DFT results

At the LDA level, Cd3Ga2SnO8 in Cm (under biaxial strain of +2% in the (100) plane) shows a calculated smallest direct gap of 0.303 eV.

Experimentally, MgZnO2 (alloy, P63mc) has a band gap of 4.5 eV (film). At the mBJ level, MgZnO2 in R-3m shows a calculated smallest direct gap of 4.137 eV.

According to PBE+D3(BJ), Sn3PtSe8 in P-1 (cell parameters taken from Sn3PtS8) (remark: doubtful: the gap is so narrow that the bands may be crossed or inverted) has a calculated smallest direct gap of 0.465 eV.

At the r²SCAN level, Rb2CsScF6 in I4/m (biaxially strained by +2.4% in the (110) plane, cell otherwise fixed) shows a calculated smallest direct gap of 6.811 eV.

Experimentally, SnO2 (P42/mnm) has a band gap of 3.5 eV (n-type electrode). At the HSE06 level, rutile SnO2 in P42/mnm shows a calculated smallest direct gap of 2.843 eV.

At the PBEsol+D3 level, MgS in P63mc shows a calculated smallest direct gap of 3.217 eV.

According to LAK, HfZrO4 in P-4m2 (+3.6% biaxial strain in the (001) plane, other dimensions held) has a calculated smallest direct gap of 4.412 eV.

According to GW (G₀W₀@PBE), Al2AsSb in R3m has a calculated smallest direct gap of 1.152 eV.

According to r²SCAN+rVV10, AsSbSTe2 in R3m (pressure: 4 GPa) has a calculated smallest direct gap of 0.352 eV.

Experimentally, unstrained SiC (cubic, F-43m) has a smallest direct gap of 6.0 eV (300 K). According to PBE0@PBE, moissanite-6H (SiC) (under biaxial strain of -1.2% in the (11-20) plane) has a calculated smallest direct gap of 4.821 eV.

According to PBE, GaAlN2 in P3m1 has a calculated smallest direct gap of 2.787 eV.

According to mBJ, Pb2ZrSnO6 in R3m has a calculated smallest direct gap of 4.043 eV.

Experimentally, Al2O3 (sapphire, R-3c) has a band gap of 9.0 eV (300 K). At the B3LYP level, Al2O3 in R-3 shows a calculated smallest direct gap of 8.130 eV.

According to HSE06@PBE, Zn3S2Se in I-4m2 (-1% biaxial strain in the (001) plane) has a calculated smallest direct gap of 2.855 eV.

At the PBE level, GeSiO4 in Cmmm shows a calculated smallest direct gap of 3.097 eV.

At the PBE0 level, SnSi3C4 in P3m1 (+3% biaxial strain in the (0001) plane) shows a calculated smallest direct gap of 4.357 eV.

At the PW91 level, Bi6Te5Se in P3m1 (uniaxial strain ε = +1% along [1-100]) (remark: doubtful: the gap is so narrow that the bands may be crossed or inverted) shows a calculated smallest direct gap of 0.109 eV.

At the PBEsol level, Sr2HfZrO6 in P4/mmm (cell parameters taken from Sr2HfTiO6) shows a calculated smallest direct gap of 3.669 eV.

When MgSiO3 (enstatite, Pbca) is measured, the band gap is 8.8 eV (300 K, normal-incidence specular reflectance). At the HSE06@PBE level, MgSiO3 in Imm2 (input structure: Imm2) shows a calculated smallest direct gap of 6.548 eV.

According to PBE, Ge3N4 in I-43d has a calculated smallest direct gap of 1.971 eV.

According to PBE0@PBE, KNaTa2O6 in P4/mmm (+1.2% biaxial strain in the (110) plane) has a calculated smallest direct gap of 4.746 eV.

At the r²SCAN level, Ba2SrZr3O9 in Cmmm (pressure: 20 GPa) shows a calculated smallest direct gap of 4.083 eV.

Experiment gives WSSe (alloy, P63/mmc) an optical gap of 1.77 eV (1 layer, micro-photoluminescence peak). At the HSE06@PBE level, WSSe in P-6m2 shows a calculated smallest direct gap of 2.019 eV.

At the r²SCAN+D3(BJ) level, Hg2Ge2N3Cl3 in R3 shows a calculated smallest direct gap of 0.641 eV.

According to HSEsol, an atomically thin sheet of BiSb3SeTe5 has a calculated smallest direct gap of 1.210 eV.

At the HSE06@PBE level, Hf4ZrSe10 in P-3m1 (under biaxial strain of +1.2% in the (0001) plane) shows a calculated smallest direct gap of 1.948 eV.

According to PBE0, HfSi2GeO8 in P-1 has a calculated smallest direct gap of 5.454 eV.

Experiment gives GaAs (F-43m) a band gap of 1.42 eV (cubic, direct). At the HSEsol level, cubic GaAs shows a calculated smallest direct gap of 1.318 eV.

According to PBE, HfZrSe4 in C2/m (uniaxial strain ε = -2% along [100]) (remark: doubtful: the gap is so narrow that the bands may be crossed or inverted) has a calculated smallest direct gap of 0.111 eV.

At the revPBE level, Pb2TiSnO6 in P4/mmm shows a calculated smallest direct gap of 1.876 eV.

According to PBEsol, Cs2KInI6 in Fm-3m has a calculated smallest direct gap of 1.282 eV.

Experimentally, unstrained Cs2O (R-3m) has a smallest direct gap of 2.2 eV (powder, 4.2 K, optical absorption). At the HSE06 level, anti-CdCl2-type Cs2O (under biaxial strain of -1% in the (0001) plane) shows a calculated smallest direct gap of 2.548 eV.